DFT results

With DFT-LDA, we obtain for Cr1 Ir4 Pd1 Rh2 in P-4m2, #115 (remark: doubtful) a net magnetic moment μ of 0.1 μB/atom.
With GGA-PBEsol, we obtain for the (100) surface of CrMnAl in I4mm (7.1 Å film) (remark: doubtful) a net magnetic moment μ of 0.7 μB/atom.
With PBEsol+SOC, we obtain for Ag1 Pb1 Sm1(10-10) in P63mc, #186 (t_film = 4.2 Å) a net magnetic moment μ of 2.0 μB/atom.
With GGA-PBEsol, we obtain for the (101) surface of Ti4RhCo in P4/mmm (11.4 Å film) (remark: doubtful: the cell isn't fully relaxed) a net magnetic moment μ of 0.0 μB/atom.
With HSE, we obtain for the (11-20) surface of YCo2Zn in R3m (8.0 Å film) a net magnetic moment μ of 0.8 μB/atom.
Calculations on C2 Fe1 Sc1(100) in P4/nmm, #129 (t_film = 9.9 Å) with r²SCAN+rVV10 yield a net magnetic moment μ of 0.5 μB/atom.
With HSE, we obtain for the (10-11) surface of Mn3Ga4 in R-3m (3.5 Å film) a net magnetic moment μ of 1.6 μB/atom.
Calculations on a (100)-oriented film of Cu1 Hf1 Sc1 (approx. thickness 8 Å, Au instead of the outermost Cu) with MGGAC yield a net magnetic moment μ of 0.1 μB/atom.
Calculations on a (010) film of MnIr5 (about 11 Å thick) with vdW-DF-cx yield a net magnetic moment μ of 0.3 μB/atom.
Calculations on Mn1 Si1 Sn5 V2 in C2, #5 with r²SCAN (remark: doubtful) yield a net magnetic moment μ of 0.1 μB/atom.
Calculations on a (110)-oriented film of Ir1 Rh1 W2 (approx. thickness 8 Å, Co instead of the outermost Rh) with HSEsol yield a net magnetic moment μ of 0.1 μB/atom.
Calculations on a (110)-oriented film of Al1 Co2 Ru1 (thickness ≈ 8 Å) with HSEsol yield a net magnetic moment μ of 1.3 μB/atom.
With HSE, we obtain for Rb2ReI6 in Fm-3m (remark: not the ground state) a net magnetic moment μ of 0.3 μB/atom.
Calculations on a 2D slab of Co2 Nb1 Te3 in P21/m, #11 (layer count 1) with HSEsol yield a net magnetic moment μ of 0.5 μB/atom.
Calculations on Ba2 Mn1 O4(100) in I4/mmm, #139 (t_film = 9.8 Å) with HSE (remark: not the ground state) yield a net magnetic moment μ of 0.5 μB/atom.
With PBEsol+U, we obtain for F6 Mn1 Sr1(11-20) in R-3m, #166 (t_film = 3.6 Å) a net magnetic moment μ of 0.4 μB/atom.
With rev-vdW-DF2, we obtain for Hf1 Ni8(110) in I4/mmm, #139 (t_film = 10.7 Å) a net magnetic moment μ of 0.2 μB/atom.
With PBEsol+SOC, we obtain for Al6 Fe1 Si2(10-10) in P-62m, #189 (t_film = 5.8 Å) a net magnetic moment μ of 0.1 μB/atom.
Calculations on the (10-10) surface of Mg2FeGa3 in P63/mmc (13.5 Å film) with HSE03 yield a net magnetic moment μ of 0.4 μB/atom.
Calculations on Co2 Mo1 Pt1 in I-4m2, #119 with BLYP yield a net magnetic moment μ of 0.4 μB/atom.
With SOGGA11, we obtain for Cr2 Rh5 V1 in I4/mmm, #139 a net magnetic moment μ of 0.2 μB/atom.
Calculations on Ca2 Cr3 O8(110) in C2/m, #12 (t_film = 10.2 Å) with HSE yield a net magnetic moment μ of 0.5 μB/atom.
Calculations on Ag1 Cu2 Ni1(11-20) in R-3m, #166 (t_film = 3.9 Å) with HSE yield a net magnetic moment μ of 0.2 μB/atom.
Calculations on Gd1 Ge1 Sc1 in I4/mmm, #139 with HSE12s yield a net magnetic moment μ of 2.6 μB/atom. Experimentally, Gd1 Ge1 Sc1 (I4/mmm) has a saturation moment per atom of 2.467 μB (magnetization at 70 kOe).